Calculated properties

Compound & Space group & System & Theory & Remark & Result & measured \\
\hline
CoHf5 & Cmmm & - & DFT-HSE06 & - & density of states within about 0.2 eV of the Fermi level 0.872 states/eV per atom & - \\
Br6Li2Re & P-31m & - & rVV10 & not the ground state & shear modulus (Hill average) 8.79 GPa; Young's modulus (Hill average) 22.68 GPa; elastic constant C11 43.88 GPa; elastic constant C12 13.00 GPa; elastic constant C13 6.73 GPa; elastic constant C33 27.52 GPa & - \\
CrScW4 & Cm & - & DFT-r2SCAN & - & lattice constant a 10.10 Å; lattice constant b 3.130 Å; lattice constant c 6.339 Å; density 14.57 g/cm³; mean distance to the nearest neighbour 2.658 Å; β of the conventional cell 108.7 ° & - \\
Ti6Co5Ir & Immm & +2% uniaxial strain along [010] & DFT-r2SCAN & - & volume 14 Å³/atom & - \\
Au2CuSn & Fm-3m & at 4 GPa & DFT-PBEsol & without LO-TO splitting & highest zone-center phonon frequency 140 cm-1 & - \\
cyclodecasulfur (sulfur) & C2/c & - & rev-vdW-DF2 & - & volume 25 Å³/atom & S (Fddd): volume = 25.76 Å³/atom (298 K, diffraction) \\
Cu3GeTe2 & P63/mmc & - & DFT-HSE06 & - & density of states within about 0.4 eV of the Fermi level 0.246 states/eV per atom & - \\
MgO6Si2Sn & R-3 & R3 configuration, 75% heteroatomic pairs & r2SCAN+rVV10 & doubtful & hole mass (harmonic mean over directions) 0.969 m_e & - \\